TcScB<sub>4</sub> in Cmmm by DFT (r2SCAN) => density ρ 5.39 g/cm^3, energy relative to the most stable decomposition products 54 meV atom⁻¹, cohesive energy (E<sub>coh</sub>) 6.50 eV per atom, density of states at the Fermi energy 0.29 per eV per atom
antiperovskite BiSr<sub>3</sub>N by r2SCAN+rVV10 => density ρ 5.74 g/cm^3, energy relative to the most stable decomposition products -176 meV atom⁻¹, cohesive energy (E<sub>coh</sub>) 3.75 eV per atom
GaSi<sub>2</sub>P in R3m by a learned potential, harmonic, on a structure that the potential relaxed and DFT didn't => lowest zone-center optical phonon frequency (MLIP, imaginary shown as negative) 99 cm^-1, maximum phonon frequency at Γ from a machine-learned interatomic potential (no NAC) 522 cm^-1, lowest vibrational wavenumber among modes that double the unit cell (machine-learned force field, negative when imaginary) 71 cm^-1, most negative phonon frequency (MLIP, 0 if no imaginary modes) 0 cm^-1, phonon ω<sub>max</sub> (MLIP) 523 cm^-1, MLIP-predicted mean phonon wavenumber 299 cm^-1
PbLi<sub>2</sub>O<sub>2</sub> in Fdd2 by hybrid DFT (HSE06) => net spin moment 0.0 μ_B/atom
α-divanadium pentoxide in Pmmn by r2SCAN+rVV10 => electron effective mass m* 2.93 m_e
Sn<sub>2</sub>RbCsO<sub>3</sub> in R-3m by hybrid DFT (HSE06) => cell volume per atom 25 Å3/atom
CaTl<sub>2</sub>Se<sub>2</sub> in R-3m by r2SCAN+rVV10 => calculated smallest direct gap 1.55 eV
KBr<sub>2</sub>Cl in C2/m by r2SCAN+rVV10 => cell volume per atom 34 Å3/atom
Tl<sub>2</sub>MgLi in Fm-3m, wavelength: 250, thickness: 10 by DFT (PBEsol) => minimum plasma energy over polarizations 9.15 eV, intermediate-to-maximum principal plasma frequency ratio 1, 250 nm reflectivity 73 %, localised surface plasmon Q factor (−ε<sub>1</sub>/ε<sub>2</sub>) for 250 nm light 2.17, CIE 1976 lightness (L*) 96, red–green coordinate a* -8
chalcopyrite cadmium silicon diarsenide by r2SCAN+rVV10 => highest hole effective mass in any crystal direction 0.45 m_e, splitting between the top two valence bands at the VBM 0.29 eV, smallest splitting between the lowest and next conduction bands near the conduction band minimum 0.16 eV, smallest energy separation to the next band among states near the valence band maximum 0.21 eV, energy of the lowest opposite-spin conduction state above the conduction band minimum 0.00 eV, energy separation between the VBM and the opposite-spin valence band edge 0.00 eV
NbKSiO<sub>5</sub> in Cm by DFT (r2SCAN) => density ρ 3.50 g/cm^3, energy relative to the most stable decomposition products 44 meV atom⁻¹, cohesive energy (E<sub>coh</sub>) 6.12 eV per atom
CaRh6SiP3 in P-6m2 by isotropic Eliashberg theory in PBEsol => superconducting T<sub>c</sub> within the isotropic approximation to Eliashberg theory 0.1 K
LiBiSe2 in R-3m by DFT (PBEsol) => formation enthalpy -0.7 eV per atom
SnSrBa in P4/nmm by r2SCAN+rVV10 => highest hole effective mass in any crystal direction 1.28 m_e, splitting between the top two valence bands at the VBM 0.00 eV, smallest splitting between the lowest and next conduction bands near the conduction band minimum 0.27 eV, smallest energy separation to the next band among states near the valence band maximum 0.00 eV, mean effective mass m* of the heavier charge carrier 0.44 m_e, electron–hole directional contrast 2.6
Ta<sub>2</sub>MgBaO<sub>6</sub> in R3 by DFT (r2SCAN) => formation enthalpy -2.8 eV per atom
Zn<sub>2</sub>SeIBr in P4<sub>2</sub>mc by the Wannier-Mott model (on r2SCAN's masses and permittivity) => Wannier-Mott exciton radius 14.1 Å, excitonic binding energy E<sub>B</sub> from the Mott–Wannier model 0.109 eV
TlAsS2 in R-3 by hybrid DFT (HSE06) => calculated smallest direct gap 2.11 eV [experimental value: TlAsS2 (lorandite, P21/c): band gap 2.25 eV (single crystal, polarized optical spectroscopy)]
RbLiPb2Te3 in R3m by r2SCAN, of the electrons alone, at long wavelengths => optical anisotropy Δn 0.757, refractive index 3.086
SrAs<sub>2</sub> in P2<sub>1</sub>/m by hybrid DFT (HSE06) => formation enthalpy -0.8 eV per atom
Sc3CSb in Pm-3m by DFT (r2SCAN) => solar absorptance of a flat surface 54 %, localised surface plasmon Q factor (−ε<sub>1</sub>/ε<sub>2</sub>) for 633 nm light 0.00, 633 nm reflectivity 36 %, reflectance difference between polarizations at 633 nm 0 points, intermediate-to-maximum principal plasma frequency ratio 1
delafossite copper scandium oxide in R-3m, temperature: 300 by DFT (r2SCAN) => average LTC at 300 K excluding isotope scattering, from r2SCAN Boltzmann transport calculations 23.49 W/m-K, four-phonon contribution to the total scattering rate of heat-carrying phonons at 300 K (BTE, r2SCAN) 17 %, phonon mean-free-path at a normalised accumulated thermal conductivity of 0.5 at 300 K (Peierls–Boltzmann equation, r²SCAN) 85.7 nm
stibiotantalite (TaSbO<sub>4</sub>) by DD-r2SCANH with spin-orbit coupling => excess of the smallest direct bandgap over the fundamental bandgap at the DD-r2SCANH level 0.00 eV
SrLuAu4 in P4/mmm by DFT (r2SCAN) => density ρ 13.35 g/cm^3, energy relative to the most stable decomposition products 124 meV atom⁻¹, cohesive energy (E<sub>coh</sub>) 4.03 eV per atom, density of states at the Fermi energy 0.41 per eV per atom
Li3Sc(BO3)2 in P-3 by G0W0 from r2SCAN => G0W0-corrected r2SCAN minimum direct band gap 8.72 eV, minimum direct gap minus fundamental gap from G0W0 on top of r2SCAN 0.19 eV
Mo<sub>3</sub>CuS<sub>4</sub> in P-1 by r2SCAN+rVV10 => density ρ 5.91 g/cm^3, energy relative to the most stable decomposition products 29 meV atom⁻¹, cohesive energy (E<sub>coh</sub>) 5.02 eV per atom, density of states at the Fermi energy 0.56 per eV per atom [experimental value: Mo3CuS4 (rhombohedral Chevrel phase, R-3): density 5.82 g/cm³]
potassium tin trichloride in P2<sub>1</sub>2<sub>1</sub>2<sub>1</sub> by r2SCAN+rVV10 => formation enthalpy -1.7 eV per atom
magnesium thioaluminate in I-4 by hybrid DFT (HSE06) => calculated band gap E<sub>g</sub> 4.4 eV [experimental value: MgAl2S4 (Pnma): optical gap 4.33 eV (at 13 K, by optical absorption, on a single crystal)]
AlSbSe3 in Cmc21 by r2SCAN+rVV10 => net spin moment 0.0 μ_B/atom
YTlS<sub>2</sub> in R-3m by r2SCAN, of the electrons alone, at long wavelengths => refractive index 2.548, optical anisotropy Δn 0.119
thallium tantalum selenide in I-43m by DD-r2SCANH with spin-orbit coupling => excess of the smallest direct bandgap over the fundamental bandgap at the DD-r2SCANH level 0.11 eV
Nb<sub>3</sub>Na<sub>2</sub>KO<sub>9</sub> in P3c1 by r2SCAN+rVV10 => hydrostatic charge constant (d<sub>h</sub>) 16.4 pC/N, lowest principal piezoelectric d coefficient (E ∥ polar axis) 1.3 pC/N, maximum shear-mode piezoelectric charge coefficient 228.2 pC/N, maximum thickness-shear electromechanical coupling coefficient k² 69.9 %
WTbC<sub>2</sub> in Pnma by DFT (r2SCAN) (remark: 4f levels left out) => calculated band gap E<sub>g</sub> 0.0 eV